Task: estimate the DFT-r2SCAN result for TaAgCo4 intermetallic (No. 216) (remark: doubtful; without LO-TO splitting).
Answer: maximum zone-center phonon frequency (no LO-TO splitting) 361 cm^-1

Q: What does MACE-MPA-0 (machine-learned potential) give for Cs2KCuF6 (Fm-3m) (-1.6% biaxial strain in the (111) plane) (remark: without LO-TO splitting)?
A: The maximum zone-center phonon frequency (no LO-TO splitting) is 454 cm^-1.

Q: What does DFT-HSE06 give for Na4H4TeS3 (Cm) (remark: without LO-TO splitting)?
A: The maximum zone-center phonon frequency (no LO-TO splitting) is 4307 cm^-1.

Q: What does DFT-HSE06 give for ZrTi2Ru3 (P4/mmm) (remark: without LO-TO splitting)?
A: The maximum zone-center phonon frequency (no LO-TO splitting) is 377 cm^-1.

Task: estimate the PET-MAD-S 1.6 (machine-learned potential) result for TaNi (P4/nmm) (+1.5% biaxial strain in the (001) plane, other dimensions held) (remark: without LO-TO splitting).
Answer: maximum zone-center phonon frequency (no LO-TO splitting) 224 cm^-1

Task: estimate the DFT-r2SCAN result for SrCaY2Au4Zn4 (No. 12) (remark: without LO-TO splitting).
Answer: maximum zone-center phonon frequency (no LO-TO splitting) 188 cm^-1

Q: What does MACE-MPA-0 (machine-learned potential) give for NbRuIrCo (Pmmm) (-0.8% biaxial strain in the (001) plane) (remark: without LO-TO splitting)?
A: The maximum zone-center phonon frequency (no LO-TO splitting) is 205 cm^-1.

Q: What does DFT-PBEsol give for LaCoP (I41md) (remark: without LO-TO splitting)?
A: The maximum zone-center phonon frequency (no LO-TO splitting) is 324 cm^-1.

Task: estimate the EAM (force field) result for FeCo3Pt2 (P2/m) (remark: without LO-TO splitting).
Answer: maximum zone-center phonon frequency (no LO-TO splitting) 279 cm^-1

Q: What does WC give for Ag3Ga intermetallic (No. 221) (remark: without LO-TO splitting)?
A: The maximum zone-center phonon frequency (no LO-TO splitting) is 182 cm^-1.

Task: estimate the DFT-r2SCAN result for Hf3Al2B4 (hafnium aluminum boride) (No. 155) (-0.8% uniaxial strain along [1-100]) (remark: without LO-TO splitting).
Answer: maximum zone-center phonon frequency (no LO-TO splitting) 759 cm^-1

Q: What does SevenNet-0 (machine-learned potential) give for Cu2CdPbSTe3 (No. 8) (on the lattice of Cu2CdGeSTe3) (remark: without LO-TO splitting)?
A: The maximum zone-center phonon frequency (no LO-TO splitting) is 331 cm^-1.

Task: estimate the DFT-PBEsol result for HgTe (mercury telluride) (No. 216) (at 4 GPa) (remark: without LO-TO splitting).
Answer: maximum zone-center phonon frequency (no LO-TO splitting) 130 cm^-1
In experiments on HgTe (zinc blende, F-43m), the highest zone-centre phonon is 116 cm⁻¹ (film, 1.5 K, resonant Raman scattering).

Q: What does DFT-r2SCAN give for Fe2CoSn3 intermetallic (No. 65) (remark: without LO-TO splitting)?
A: The maximum zone-center phonon frequency (no LO-TO splitting) is 266 cm^-1.

Q: What does N12 give for CuHg2InTe4 (Cm) (remark: without LO-TO splitting)?
A: The maximum zone-center phonon frequency (no LO-TO splitting) is 163 cm^-1.

Q: What does DFT-PBEsol give for SnCo3Ge2 (P6/mmm) (remark: without LO-TO splitting)?
A: The maximum zone-center phonon frequency (no LO-TO splitting) is 320 cm^-1.

Task: estimate the PET-OMAD-S (machine-learned potential) result for TiNbAlC (titanium niobium aluminum carbide) (No. 187) (remark: without LO-TO splitting).
Answer: maximum zone-center phonon frequency (no LO-TO splitting) 656 cm^-1

Task: estimate the DFT-r2SCAN result for Ga3AlPAs3 (No. 25) (+0.5% biaxial strain in the (001) plane) (remark: without LO-TO splitting).
Answer: maximum zone-center phonon frequency (no LO-TO splitting) 415 cm^-1

Q: What does DFT (LDA) give for C54 TiSi2 (No. 70) (remark: without LO-TO splitting)?
A: The maximum zone-center phonon frequency (no LO-TO splitting) is 445 cm^-1.

Q: What does DFT-HSE06 give for Nb5Ru intermetallic (No. 123) (+0.8% uniaxial strain along [100]) (remark: without LO-TO splitting)?
A: The maximum zone-center phonon frequency (no LO-TO splitting) is 253 cm^-1.

Task: estimate the rVV10 result for Hf2TiSe3S3 (P1) (remark: without LO-TO splitting).
Answer: maximum zone-center phonon frequency (no LO-TO splitting) 304 cm^-1

Task: estimate the DFT-PBEsol result for WGa2 intermetallic (No. 63) (remark: without LO-TO splitting).
Answer: maximum zone-center phonon frequency (no LO-TO splitting) 278 cm^-1

Task: estimate the DFT-PBEsol result for Ru4Zn2SnGe (P4/mmm) (remark: without LO-TO splitting).
Answer: maximum zone-center phonon frequency (no LO-TO splitting) 263 cm^-1

Q: What does DFT-PBEsol give for CoB2 (cobalt boride) (No. 194) (remark: without LO-TO splitting)?
A: The maximum zone-center phonon frequency (no LO-TO splitting) is 706 cm^-1.

Task: estimate the DFT-HSE06 result for La2RuCuC (P4/mmm) (remark: without LO-TO splitting).
Answer: maximum zone-center phonon frequency (no LO-TO splitting) 674 cm^-1

Q: What does rVV10 give for Bi2As2STe5 (No. 160) (remark: without LO-TO splitting)?
A: The maximum zone-center phonon frequency (no LO-TO splitting) is 203 cm^-1.

Q: What does DFT-r2SCAN give for Ag3TaSSe3 (No. 160) (remark: without LO-TO splitting)?
A: The maximum zone-center phonon frequency (no LO-TO splitting) is 384 cm^-1.

Q: What does MACE-MPA-0 (machine-learned potential) give for ZrGe2O6 (No. 162) (remark: without LO-TO splitting)?
A: The maximum zone-center phonon frequency (no LO-TO splitting) is 706 cm^-1.

Q: What does DFT-PBEsol give for KH (potassium hydride) (No. 194) (remark: without LO-TO splitting)?
A: The maximum zone-center phonon frequency (no LO-TO splitting) is 815 cm^-1.

Q: What does SevenNet-0 (machine-learned potential) give for TiPdIrAu (I-4m2) (remark: without LO-TO splitting)?
A: The maximum zone-center phonon frequency (no LO-TO splitting) is 150 cm^-1.

Task: estimate the DFT-r2SCAN result for MgGeP2 (No. 122) (-2% biaxial strain in the (100) plane) (remark: without LO-TO splitting).
Answer: maximum zone-center phonon frequency (no LO-TO splitting) 398 cm^-1

Q: What does rev-vdW-DF2 give for CaZrCl6 (calcium zirconium chloride) (No. 225) (remark: without LO-TO splitting)?
A: The maximum zone-center phonon frequency (no LO-TO splitting) is 350 cm^-1.